* potassium tetrafluoroargentate [I4/mcm], O on the F site, dopant: O, 3.12%: hybrid DFT (HSE06) calculated width of the largest electronic gap close to E_F 3.119 eV, calculated E_gap (HOMO-LUMO) 3.119 eV, net magnetic moment of the simulation cell (spin only) 1 Bohr magnetons, maximum spin magnetic moment on a single atom 0.895 Bohr magnetons
* Ga4Al3As7 [Imm2], neutral Al-on-Ga antisite (site 1 of 4), 28-atom cell: hybrid DFT (HSE06) calculated width of the largest electronic gap close to E_F 1.943 eV, calculated E_gap (HOMO-LUMO) 1.943 eV
* BaCuAs [P213], neutral Cu vacancy, 24-atom cell: hybrid DFT (HSE06) calculated width of the largest electronic gap close to E_F 1.356 eV, calculated E_gap (HOMO-LUMO) 0.000 eV
* Cd3HgSeTe3 [P1], Bi on the Cd site (site 3 of 3), 1 of 12 replaced: hybrid DFT (HSE06) calculated width of the largest electronic gap close to E_F 0.769 eV, calculated E_gap (HOMO-LUMO) 0.000 eV
* In3Ga3Al2As8 [Cm]: HSEsol calculated width of the largest electronic gap close to E_F 0.678 eV, calculated E_gap (HOMO-LUMO) 0.678 eV
* K2NaMnCl6 [I4/m]: hybrid DFT (HSE06) calculated width of the largest electronic gap close to E_F 1.980 eV, calculated E_gap (HOMO-LUMO) 1.859 eV, maximum spin magnetic moment on a single atom 3.895 Bohr magnetons
* NaNiSO4F [C2/c], neutral missing F atom, calculated in a cell of 32 atoms: hybrid DFT (HSE06) (remark: not the ground state; doubtful) calculated width of the largest electronic gap close to E_F 2.566 eV
* MgCd2ZnO4 [Cm]: r²SCANh calculated width of the largest electronic gap close to E_F 1.735 eV, calculated E_gap (HOMO-LUMO) 1.735 eV
* In3GaAl2N6 [R3], neutral missing In atom, calculated in a cell of 24 atoms: HISS calculated width of the largest electronic gap close to E_F 1.252 eV, calculated E_gap (HOMO-LUMO) 1.252 eV, net magnetic moment of the simulation cell (spin only) 3 Bohr magnetons, maximum spin magnetic moment on a single atom 0.725 Bohr magnetons
* Ga2GeO5 [Pnnm], Se substituting for O (site 2 of 4), 1 in 20: hybrid DFT (HSE06) calculated width of the largest electronic gap close to E_F 3.205 eV, calculated E_gap (HOMO-LUMO) 3.205 eV
* lanthanum dititanate [C2/m], neutral missing O atom (site 1 of 3), calculated in a cell of 33 atoms: hybrid DFT (HSE06) calculated width of the largest electronic gap close to E_F 2.901 eV, calculated E_gap (HOMO-LUMO) 2.630 eV [measured: undoped La2Ti2O7 (monoclinic perovskite, P21): band gap = 3.8 eV]
* Ni2Mo3O8 [P63mc], H substituting for O (next to 2 Mo and 2 Ni), 1 in 16: hybrid DFT (HSE06) (remark: doubtful: the cells may differ in a second way, such as a distortion that only some of them made, so their differences needn't come from the stated change) calculated width of the largest electronic gap close to E_F 0.720 eV, calculated E_gap (HOMO-LUMO) 0.720 eV, maximum spin magnetic moment on a single atom 1.722 Bohr magnetons [measured: undoped Ni2Mo3O8 (polar hexagonal A2Mo3O8 (kamiokite type), P63mc): band gap = 1.7 eV (single crystal, optical transmittance)]
* barium divanadate [C2/m], Pb on the Ba site, 1 of 6 replaced: B3LYP calculated width of the largest electronic gap close to E_F 4.500 eV, calculated E_gap (HOMO-LUMO) 4.500 eV [measured: undoped Ba2V2O7 (P-1): band gap = 3.09 eV (powder, UV-visible absorption edge)]
* BeLa3CrS7 [P63], neutral missing La atom, calculated in a cell of 24 atoms: hybrid DFT (HSE06) (remark: not the ground state; doubtful: the moment doesn't fit the electron count, so bands are partly filled on this k-mesh) calculated width of the largest electronic gap close to E_F 1.292 eV, calculated E_gap (HOMO-LUMO) 0.000 eV, net magnetic moment of the simulation cell (spin only) 6.25 Bohr magnetons, maximum spin magnetic moment on a single atom 3.025 Bohr magnetons
* GaAl3P3As [Pm]: HSEsol calculated width of the largest electronic gap close to E_F 1.923 eV, calculated E_gap (HOMO-LUMO) 1.923 eV
* SrV4O10 [P-1]: r²SCANh (remark: doubtful) calculated width of the largest electronic gap close to E_F 1.958 eV
* BeZnSeTe [Pmm2], neutral Be antisite on the Te site, calculated in a cell of 32 atoms: optPBE-vdW calculated width of the largest electronic gap close to E_F 1.013 eV, calculated E_gap (HOMO-LUMO) 1.013 eV
* Na2Mn3Cl8 [R-3m], Br on the Cl site (3-fold site), 1 of 16 replaced: MN15 calculated width of the largest electronic gap close to E_F 6.508 eV, calculated E_gap (HOMO-LUMO) 6.508 eV, net magnetic moment of the simulation cell (spin only) 30 Bohr magnetons, maximum spin magnetic moment on a single atom 4.583 Bohr magnetons
* zircon-type scandium orthovanadate [I41/amd], Pb on the Sc site, dopant: Pb, 12.5%: DSH calculated width of the largest electronic gap close to E_F 1.834 eV, calculated E_gap (HOMO-LUMO) 1.810 eV, net magnetic moment of the simulation cell (spin only) 1 Bohr magnetons, maximum spin magnetic moment on a single atom 0.270 Bohr magnetons [measured: undoped ScVO4 (I41/amd): optical gap = 3.49 eV (77 K, lowest band of the luminescence excitation spectrum)]
* copper tetraiodomercurate [P-42m]: GFN1-xTB (tight binding) (remark: doubtful) calculated width of the largest electronic gap close to E_F 2.637 eV [measured: Cu2HgI4 (I-42m): band gap = 1.96 eV (film, optical measurement)]
* tetragonal silver gallium disulfide: evGW@r²SCAN calculated width of the largest electronic gap close to E_F 2.359 eV, calculated E_gap (HOMO-LUMO) 2.359 eV [measured: band gap = 2.7 eV]
* In6GaP4As3 [Cm], S on the As site (next to 4 In), 1 of 9 replaced: DFT (r2SCAN) calculated width of the largest electronic gap close to E_F 0.267 eV, calculated E_gap (HOMO-LUMO) 0.000 eV
* MgCdSSe [P3m1]: hybrid DFT (HSE06) calculated width of the largest electronic gap close to E_F 2.225 eV, calculated E_gap (HOMO-LUMO) 2.225 eV
* Ag2ZnSiTe4 [I-42m], neutral missing Te atom, calculated in a cell of 32 atoms: r²SCAN+D3(BJ) calculated width of the largest electronic gap close to E_F 0.413 eV, calculated E_gap (HOMO-LUMO) 0.413 eV